Compound & Space group & Case & Functional & Result & expt. \\
\hline
Co1 Pd1 & P-6m2 & uniaxial [11-20] strain of +1.2% & DFT (PBEsol) & lattice constant a 2.651 Å; cell parameter along the c axis 4.176 Å; calculated density 10.72 g cm⁻³; average nearest-neighbor distance 2.592 Å; shortest bond length from Pd to its first coordination sphere 2.592 Å; longest Pd–neighbour distance in the first coordination sphere 2.684 Å & - \\
CuPt-ordered InP0.5As0.5 & - & - & DFT (PBEsol) & lattice constant a 4.230 Å; cell parameter along the c axis 20.75 Å; calculated density 5.199 g cm⁻³; average nearest-neighbor distance 2.570 Å & - \\
B1 Fe7 Ga5 Si2 & Pmma & - & DFT (PBE) & lattice constant a 11.09 Å; unit cell dimension b 2.752 Å; cell parameter along the c axis 11.46 Å & - \\
Ba4 K1 O1 Sb3 & I4/mcm & - & DFT (PBE) & lattice constant a 8.933 Å; cell parameter along the c axis 16.74 Å; calculated density 4.823 g cm⁻³; average nearest-neighbor distance 2.877 Å & a = 8.824, c = 16.594 Å \\
ordered Ta0.5Nb0.5N & P3m1 & - & r2SCAN meta-GGA & lattice constant a 2.962 Å; cell parameter along the c axis 16.82 Å; calculated density 11.77 g cm⁻³; average nearest-neighbor distance 2.207 Å & - \\
ZrSSe & C2/m & -0.75% uniaxial strain along [010] & PBE+D3(BJ) & lattice constant a 13.38 Å; unit cell dimension b 3.662 Å; cell parameter along the c axis 6.385 Å; calculated density 4.858 g cm⁻³; average nearest-neighbor distance 2.586 Å; shortest bond length from Se to its first coordination sphere 2.678 Å & - \\
ordered In0.75Ga0.25P & P-43m & biaxial ε∥ = -2.4%, (111) plane & DFT (PBE) & lattice constant a 5.777 Å; calculated density 4.638 g cm⁻³; average nearest-neighbor distance 2.443 Å; shortest bond length from In to its first coordination sphere 2.533 Å; longest In–neighbour distance in the first coordination sphere 2.561 Å; strain perpendicular to the (111) plane 1.319 % & - \\
Bi2 Ge2 Te5 & Cm & biaxial ε∥ = -0.8%, (001) plane & DFT (PBEsol) & lattice constant a 13.44 Å; unit cell dimension b 6.049 Å; cell parameter along the c axis 9.524 Å; calculated density 7.160 g cm⁻³; average nearest-neighbor distance 2.868 Å; shortest bond length from Ge to its first coordination sphere 2.740 Å & unstrained Bi2 Ge2 Te5 (trigonal, P-3m1): density = 7.17 g/cm³ (293 K, calculated from lattice parameters) \\
LaFe2B2 & Fddd & - & DFT (PBE) & lattice constant a 5.972 Å; unit cell dimension b 8.809 Å; cell parameter along the c axis 9.967 Å & - \\
Er1 Hf1 Ni4 & P-3m1 & - & DFT (PBE) & lattice constant a 4.948 Å; cell parameter along the c axis 8.139 Å & - \\
SiC & P3m1 & - & rev-vdW-DF2 & lattice constant a 2.798 Å; cell parameter along the c axis 9.820 Å; calculated density 3.001 g cm⁻³; average nearest-neighbor distance 1.795 Å & SiC (α (hexagonal), P63mc): density = 3.21 g/cm³ \\
ordered PbZr0.6Ti0.4O3 & Cm & - & DFT (PBEsol) & lattice constant a 17.23 Å; unit cell dimension b 5.741 Å; cell parameter along the c axis 7.149 Å; calculated density 8.027 g cm⁻³; average nearest-neighbor distance 2.053 Å; angle β between the conventional lattice vectors a and c 105.8 deg & - \\
ordered Zr0.5Ti0.5PtSi2 & Pm & - & DFT (PBE) & lattice constant a 5.256 Å; unit cell dimension b 4.053 Å; cell parameter along the c axis 5.748 Å; calculated density 8.702 g cm⁻³; average nearest-neighbor distance 2.574 Å; angle β between the conventional lattice vectors a and c 90.23 deg & - \\
ordered Sc0.6Al0.4N & R-3m & biaxial ε∥ = -1.5%, (0001) plane & DFT (PBE) & lattice constant a 3.034 Å; cell parameter along the c axis 37.86 Å; calculated density 4.274 g cm⁻³; average nearest-neighbor distance 2.145 Å; shortest bond length from Al to its first coordination sphere 2.085 Å; longest Al–neighbour distance in the first coordination sphere 2.107 Å & - \\
Cd2 P1 Sb1 Te6 & Cm & - & PBE+D3(BJ) & lattice constant a 7.197 Å; unit cell dimension b 12.86 Å; cell parameter along the c axis 6.486 Å; calculated density 6.449 g cm⁻³; average nearest-neighbor distance 2.745 Å; angle β between the conventional lattice vectors a and c 101.3 deg & - \\
ordered Ta0.6Nb0.4N & Amm2 & biaxial ε∥ = -0.5%, (001) plane & r2SCAN meta-GGA & lattice constant a 2.867 Å; unit cell dimension b 2.928 Å; cell parameter along the c axis 25.57 Å; calculated density 12.36 g cm⁻³; average nearest-neighbor distance 2.213 Å; shortest bond length from Nb to its first coordination sphere 2.226 Å & - \\
ordered Si0.5Ge0.25Sn0.25 & R3m & - & DFT (PBE) & lattice constant a 4.112 Å; cell parameter along the c axis 20.34 Å; calculated density 4.140 g cm⁻³; average nearest-neighbor distance 2.477 Å; shortest bond length from Ge to its first coordination sphere 2.421 Å; longest Ge–neighbour distance in the first coordination sphere 2.589 Å & - \\
C1 N4 Zr5 & R-3m & biaxial ε∥ = -0.8%, (10-10) plane & DFT (PBEsol) & lattice constant a 3.248 Å; cell parameter along the c axis 39.24 Å; calculated density 7.336 g cm⁻³; average nearest-neighbor distance 2.269 Å; shortest bond length from C to its first coordination sphere 2.280 Å; longest C–neighbour distance in the first coordination sphere 2.289 Å & - \\
β-cristobalite SiO2 & Fd-3m & under an applied pressure of 1.5 GPa & DFT (PBE) & lattice constant a 7.436 Å; calculated density 1.941 g cm⁻³; average nearest-neighbor distance 1.610 Å & SiO2 (cristobalite, Fd-3m) at ambient pressure: a = 7.18 Å (single crystal, cubic); SiO2 (β-cristobalite, Fd-3m) at ambient pressure: density = 2.2 g/cm³ (high-temperature form) \\
Mn2 O7 Si2 Sr1 & Cmcm & - & PBE+U & lattice constant a 13.39 Å; unit cell dimension b 8.033 Å; cell parameter along the c axis 6.549 Å & - \\
ordered W0.5Mo0.5O3 & - & 2D form & DFT (PBEsol) & lattice constant a 3.702 Å; unit cell dimension b 3.807 Å; average nearest-neighbor distance 1.773 Å; distance between the outermost atomic planes 6.314 Å & - \\
GaBNP & P-6m2 & - & rev-vdW-DF2 & lattice constant a 3.594 Å; cell parameter along the c axis 5.418 Å; calculated density 3.438 g cm⁻³; average nearest-neighbor distance 2.075 Å & - \\
ordered Ba0.5Ca0.5HfO3 & P4/mmm & - & r2SCAN meta-GGA & lattice constant a 4.116 Å; cell parameter along the c axis 8.229 Å; calculated density 7.509 g cm⁻³; average nearest-neighbor distance 2.213 Å & - \\
La2 Lu1 O6 Y1 & P2_1/c & - & DFT (PBE) & lattice constant a 5.862 Å; unit cell dimension b 6.059 Å; cell parameter along the c axis 10.31 Å; calculated density 7.023 g cm⁻³; average nearest-neighbor distance 2.251 Å; angle β between the conventional lattice vectors a and c 124.5 deg & - \\
Nb1 Se8 W3 & Imm2 & uniaxial [001] strain of -3% & PBE+D3(BJ) & lattice constant a 3.341 Å; unit cell dimension b 25.42 Å; cell parameter along the c axis 5.573 Å; calculated density 8.956 g cm⁻³; average nearest-neighbor distance 2.526 Å; shortest bond length from W to its first coordination sphere 2.514 Å & - \\
cubic Mn3Ga & Fm-3m & no spin & DFT (PBEsol) & lattice constant a 5.618 Å; calculated density 8.785 g cm⁻³; average nearest-neighbor distance 2.433 Å & Mn3Ga (D0_3, Fm-3m): a = 5.91 Å (cubic, out-of-plane parameter, film on V (001)); Mn3Ga (tetragonal, I4/mmm): density = 7184 kg/m³, or 7.184 g/cm³ (300 K, from X-ray cell) \\
F1 Ni1 P1 Sn1 & P4/mmm & under an applied pressure of 8 GPa & DFT (PBE) & lattice constant a 3.756 Å; cell parameter along the c axis 4.434 Å; calculated density 6.035 g cm⁻³; average nearest-neighbor distance 2.217 Å; shortest bond length from Sn to its first coordination sphere 2.217 Å; longest Sn–neighbour distance in the first coordination sphere 2.217 Å & - \\
InGa3Al2N6 & P-4m2 & -1.5% biaxial strain in the (110) plane & DFT (PBE) & lattice constant a 3.238 Å; cell parameter along the c axis 13.56 Å; calculated density 5.399 g cm⁻³; average nearest-neighbor distance 1.951 Å; shortest bond length from In to its first coordination sphere 2.134 Å; longest In–neighbour distance in the first coordination sphere 2.134 Å & - \\
ordered In0.25Al0.75N & P3m1 & - & DFT (PBEsol) & lattice constant a 3.207 Å; cell parameter along the c axis 10.46 Å; calculated density 4.488 g cm⁻³; average nearest-neighbor distance 1.914 Å; shortest bond length from N to its first coordination sphere 1.873 Å; longest N–neighbour distance in the first coordination sphere 2.184 Å & - \\
Ag3 Ni3 Sn2 & Pm & biaxial ε∥ = +3%, (001) plane & DFT (PBEsol) & lattice constant a 5.542 Å; unit cell dimension b 4.382 Å; cell parameter along the c axis 5.314 Å; calculated density 9.695 g cm⁻³; average nearest-neighbor distance 2.614 Å; shortest bond length from Ag to its first coordination sphere 2.594 Å & - \\
ordered TiSi0.5Ge0.5O4 & Immm & biaxial ε∥ = +1.5%, (001) plane & r2SCAN meta-GGA & lattice constant a 5.773 Å; unit cell dimension b 6.401 Å; cell parameter along the c axis 6.322 Å; calculated density 4.612 g cm⁻³; average nearest-neighbor distance 1.864 Å; shortest bond length from Ge to its first coordination sphere 1.905 Å & - \\
Cs1 Gd1 Mo2 O8 & Pccm & - & PBE+U & lattice constant a 5.115 Å; unit cell dimension b 9.736 Å; cell parameter along the c axis 8.291 Å & a = 5.07, c = 8.05 Å (on the paper's own axes) \\